Simulation summary

| crystal | symmetry | system | theory | volume [Å³/atom] | measured |
|---|---|---|---|---|---|
| Mg2ZnN2 | P3m1, No. 156 | - | DFT-HSE06 | 11.3 | - |
| K2SbAs3Te2 | P-1, No. 2 | - | DFT-r2SCAN | 34.0 | - |
| ordered NaTa0.5Nb0.5O3 | R3, No. 146 | - | DFT-r2SCAN | 11.9 | - |
| KCu2AuF8 | C2/m, No. 12 | - | DFT-r2SCAN | 13.7 | - |
| V2TcO6Cl2 | P-3m1, No. 164 | - | r²SCAN+rVV10 | 16.2 | - |
| K2AgInF6 | Fm-3m, No. 225 | - | DFT-r2SCAN | 17.3 | - |
| ordered Hf0.5Zr1.5Ni | Fmm2, No. 42 | - | DFT-r2SCAN | 18.2 | - |
| Na2CaAl2Si2B12 | I4/mmm, No. 139 | no spin | DFT-r2SCAN | 12.3 | - |
| LiOH·2H2O | Cm | - | r²SCAN+rVV10 | 7.1 | - |
| PbMnF6 | R-3, No. 148 | - | r²SCAN+U | 15.4 | - |
| TlSbO3 | P-31c, No. 163 | - | r²SCAN+rVV10 | 17.2 | TlSbO3 (P6322): volume = 17.40 Å³/atom (diffraction) |
| (C2H8N)2(Br2)Br2 | Pbam | - | r²SCAN+D4 | 13.1 | - |